Calculated properties

CdI2-type HfS2
functional: PBE+D3(BJ)
calculated E_g^dir: 1.798 eV

InAl3O6 [Cm]
functional: DFT-LDA
calculated E_g^dir: 3.395 eV

novgorodovaite (CaCH2O3Cl), -2% (001) biaxial strain
functional: r2SCAN meta-GGA
calculated E_g^dir: 4.031 eV

CuPt-ordered In0.5Al0.5P, -3% (0001) biaxial strain
functional: HSE06@PBE
calculated E_g^dir: 2.122 eV
measured: In0.5Al0.5P (alloy, F-43m): smallest direct gap 2.69 eV (film, 5 K)

W2ZrS3Se3, 2D sheet
functional: HSE03
calculated E_g^dir: 0.760 eV

Zn2GeHfO6 [R3], +0.8% (0001) biaxial strain
functional: HSE06 hybrid DFT
calculated E_g^dir: 4.695 eV

ordered ZnSe0.5Te0.5 [P3m1], at 2 gigapascals
functional: HSE06@PBE
calculated E_g^dir: 1.439 eV
measured: ZnSe0.5Te0.5 (alloy, F-43m) at ambient pressure: band gap 2.12 eV

Ag4SeTe [Pc], at 1.5 GPa
functional: HSE06@PBE
calculated E_g^dir: 0.522 eV

InAlO3 [R3]
functional: GGA-PBE
calculated E_g^dir: 2.795 eV

wurtzite SiC, starting from the wurtzite structure
functional: mBJ
calculated E_g^dir: 4.937 eV
measured: SiC (cubic, F-43m): smallest direct gap 6.0 eV (300 K)

Mg4CdO5 [Immm]
functional: TPSS
calculated E_g^dir: 3.266 eV

ordered Ba0.5Sr0.5TiO3 [Pmm2]
functional: LDA+U
calculated E_g^dir: 2.453 eV
measured: Ba0.5Sr0.5TiO3 (alloy, Pm-3m): smallest direct gap 3.96 eV (film, optical transmittance)

CaIrO3-type Ga2O3 [Cmcm]
functional: HSE06@PBE
calculated E_g^dir: 3.094 eV
measured: Ga2O3 (β, monoclinic, C2/m): smallest direct gap 4.76 eV

ZrO2 [P42/nmc], under +1.5% shear between [001] and [100]
functional: GW (G₀W₀@PBE)
calculated E_g^dir: 5.584 eV
measured: ZrO2 (tetragonal, P42/nmc): smallest direct gap 5.87 eV (film, nanostructure, 5 nm layers in Al2O3 nanolaminate, Al2O3 absorption subtracted, optical transmission and reflection)

NaYAsBr [R3m]
functional: GW (G₀W₀@PBEsol)
calculated E_g^dir: 3.012 eV

SnGe2Se2Te [P3m1], under uniaxial strain of +1.5% in the [11-20] direction, other dimensions fixed
functional: GGA-PBEsol
calculated E_g^dir: 0.413 eV

tetragonal CsPbI3, +2% (001) biaxial strain
functional: GGA-PBE
calculated E_g^dir: 1.696 eV

TiO2 [P3221], -0.75% (0001) biaxial strain
functional: PBEsol0
calculated E_g^dir: 5.884 eV
measured: unstrained TiO2 (anatase, I41/amd): smallest direct gap 3.5 eV

LuScSi2O7 [C2]
functional: B3LYP
calculated E_g^dir: 7.073 eV

Bi5Sb3Se12 [Pm]
functional: PW91
calculated E_g^dir: 0.909 eV

monoclinic AlNbO4, -1.5% (001) biaxial strain
functional: HSEsol
calculated E_g^dir: 5.308 eV

rock salt NaH, +0.5% (001) biaxial strain
functional: GGA-PBE
calculated E_g^dir: 4.650 eV

ordered RbI0.5Br0.5 [P4/mmm], lattice fixed to that of Cs2IBr
functional: PBE+D3
calculated E_g^dir: 2.916 eV

AuLuCl4 [C2/m]
functional: PBE+D3(BJ)
calculated E_g^dir: 1.818 eV